Computed values

[r2SCAN meta-GGA] CdIr2Se4 (Fd-3m, no. 227): volume = 22 Å³/atom
[r2SCAN meta-GGA] α-tin(II) sulfide (1 0 0) (Pnma, no. 62): ionization potential = 5.0 eV [observed: ionisation energy = 4.71 eV (single crystal, (100) face, XPS valence band edge and secondary electron cutoff)]